formula; space group; system; method; volume [Å³/atom]; lab value
TiTa2AgZnSn2Ge; #8; -; r2SCAN; 19.1; -
Cu3InO6; #12; -; r2SCAN; 11.4; -
MnFe3In4O12; #51; -; r2SCAN+U+rVV10; 11.7; -
Fe23O32; #12; -; r2SCAN+U; 10.8; -
In2B3; #164; -; r2SCAN; 15.4; -
V2O5 (vanadium pentoxide); #15; -; r2SCAN+rVV10; 13.1; V2O5 (Pmmn): volume 12.65 Å³/atom (diffraction)
ZnAl3O5; #186; -; r2SCAN; 10.8; -
Cr4CH3; #221; -; OFR2; 7.3; -
BiSbF; C2/m; -; r2SCAN+rVV10; 24.4; -
BiScIrO6; P312; -; r2SCAN+rVV10; 12.8; -
johannsenite (CaMnSi2O6); -; -; r2SCAN+U; 11.6; volume 11.48 Å³/atom (diffraction)
Li7O3; #164; -; r2SCAN; 9.3; -
Sc2SnO4; C2/c; -; r2SCAN+rVV10; 14.3; -
Sr2CoPdAs2; P-6m2; -; PBEsol; 22.1; -
CaNiMoO4(O2); #2; -; r2SCAN+U; 12.0; -
Hf3O5(O2); P21/m; -; r2SCAN+rVV10; 11.2; -
Zn3TeSe2O4; P21; -; r2SCAN+rVV10; 17.0; -
Pt2In2Te5; #164; -; r2SCAN+rVV10; 28.1; -
Cu2ZrRuO6; #4; -; r2SCAN; 11.2; -
LiNbO3-type zinc metastannate; -; -; r2SCAN+rVV10; 11.2; -
Zr2W3B3; #11; -; r2SCAN; 13.1; -
CaY2O4; #227; -; r2SCANh; 15.7; -
BaRh2SiS6; #2; -; r2SCAN; 22.1; -
hexagonal Mn3Ge; -; -; r2SCAN; 13.7; -
Na8MgIn6TiS16; #166; -; HSE06; 20.7; -
AgAlO2; P63/mmc; -; r2SCAN; 11.0; volume 11.09 Å³/atom (diffraction)
Ti2Ni3Bi3; #156; -; r2SCAN+rVV10; 20.0; -
BaLa3O3; Pm; -; r2SCAN; 26.0; -
InW3O9; #183; spin-restricted; r2SCAN; 13.9; -
Mg3Co9Si16O39(CN)F9; #1; -; r2SCAN+U+rVV10; 13.8; -
YV2O5; P21/c; -; r2SCAN+U; 11.4; -
ScNi4Si3; Amm2; -; r2SCAN; 12.5; -